At the DFT-PBEsol level, ScRhGe in P-62m shows a calculated band gap of 0.00 eV.
At the LAK level, chalcopyrite AgGaSe2 (at 3 GPa) shows a calculated band gap of 1.26 eV. In the lab, AgGaSe2 (I-42d) at ambient pressure shows a band gap of 1.79 eV.
At the DFT-HSE06 level, GaAlPAs in R3m (-3% uniaxial strain along [0001]) shows a calculated band gap of 1.82 eV.
At the M08-HX level, Ca3As2 in P-3m1 shows a calculated band gap of 3.28 eV.
At the DFT-HSE06 level, CdBe3Se3Te in R3m shows a calculated band gap of 2.53 eV.
According to TPSSh, HfPb2GeO8 in Cmm2 (on the lattice of HfSn2GeO8) has a calculated band gap of 1.98 eV.
At the DFT-HSE06 level, Li2TaBiO6 in R3 shows a calculated band gap of 3.08 eV.
At the DFT-HSE06 level, SnBiF5 in C2/c shows a calculated band gap of 4.02 eV.
At the N12-SX level, SrAg2Se2 in P-3m1 shows a calculated band gap of 1.42 eV.
According to HSE12s, W3MoRu2 in P4/mmm (on the lattice of Nb3MoRu2) has a calculated band gap of 0.00 eV.
According to r²SCAN0, Ba2Sr2As2O in I4/mmm (on the lattice of Ba2Ca2As2O) (remark: doubtful) has a calculated band gap of 1.82 eV.
At the HISS level, CuC2N2O2 in P-1 (remark: not the ground state) shows a calculated band gap of 3.83 eV.
According to DFT-HSE06, ZnTe in F-43m has a calculated band gap of 2.23 eV. As measured, it has a band gap of 2.39 eV (2 K).
At the DFT-PBEsol level, Sr2Mg2ZnAg3Si4 in Cm shows a calculated band gap of 0.00 eV.
According to HISS, Ba4BiP3O10 in P1 has a calculated band gap of 4.02 eV.
According to evGW0@r²SCAN, MgZn3Se4 in P3m1 has a calculated band gap of 3.03 eV.
According to DFT-HSE06, PbS in P21/m (at 1.5 GPa) has a calculated band gap of 1.14 eV. When PbS (Fm-3m) at ambient pressure is measured, the band gap is 0.4 eV (298 K).
According to DFT (LDA), PdSe2Br2Cl4 in P-1 (at 4 GPa) has a calculated band gap of 1.11 eV.
According to HSEsol+SOC, Ag2Ge4Sb5As in Cm has a calculated band gap of 0.00 eV.
At the r²SCAN+D3(BJ)-ATM level, Al2SeSI2 in P-1 shows a calculated band gap of 2.25 eV.
At the DFT-HSE06 level, LaAu2ZnGa in I-4m2 (on the lattice of SrAu2ZnGa) shows a calculated band gap of 0.00 eV.
At the DFT-HSE06 level, BaHfRhP2 in F222 shows a calculated band gap of 0.00 eV.
According to DFT-HSE06, SrCu3O4 in P4/mmm (remark: doubtful) has a calculated band gap of 0.61 eV.
According to SG4, Sc2AlGa in Amm2 has a calculated band gap of 0.00 eV.